DFT results

tetragonal Ag1 Cs2 F7 Zn2 (I4/mmm, #139) / r2SCAN / volume 16.1 Å³ per atom
skutterudite iridium triantimonide / r2SCAN / volume 25.4 Å³ per atom [measured: volume 24.73 Å³/atom (diffraction)]
tetragonal Nb1 Ru2 Zn1 (P4/mmm, #123) / r2SCAN / volume 14.6 Å³ per atom
tetragonal Rh1 Ta1 Zn2 (P4mm, #99) / r2SCAN / volume 14.8 Å³ per atom
C20H10F10 (P-1) / r2SCAN+rVV10 / volume 10.1 Å³ per atom [measured: volume 11.21 Å³/atom (293 K, diffraction)]
monoclinic Ce1 N4 Np1 Sr2 (P2/m, #10) / r2SCAN / volume 16.9 Å³ per atom
monoclinic As1 Au1 O4 (Cc, #9) / r2SCAN+rVV10 / volume 14.7 Å³ per atom
monoclinic Sn2 Te1 Ti8 (C2/m, #12) / r2SCAN / volume 18.3 Å³ per atom
tetragonal Cs3 P7 (P4₁, #76) / r2SCAN+rVV10 / volume 33.9 Å³ per atom
tetragonal Ca4 Pd3 Sb8 (P-4m2, #115) / r2SCAN+rVV10 / volume 25.6 Å³ per atom
rhombohedral Na3 Np1 Sb3 Se8 (R-3m, #166) / r2SCAN+rVV10 / volume 27.1 Å³ per atom
HfMo3Fe8 (P3m1) / r2SCAN / volume 13.4 Å³ per atom
monoclinic Cr2 Na3 Pa1 Te6 (C2/m, #12) / r2SCAN+rVV10 / volume 28.1 Å³ per atom
La2ZnIn3 (Fmmm) / r2SCAN / volume 27.3 Å³ per atom
hexagonal Ba3 Fe2 O9 W1 (P6₃mc, #186) / r2SCAN+U / volume 13.7 Å³ per atom
Hf4Ru7Si6 (Im-3m) / r2SCAN / volume 15.0 Å³ per atom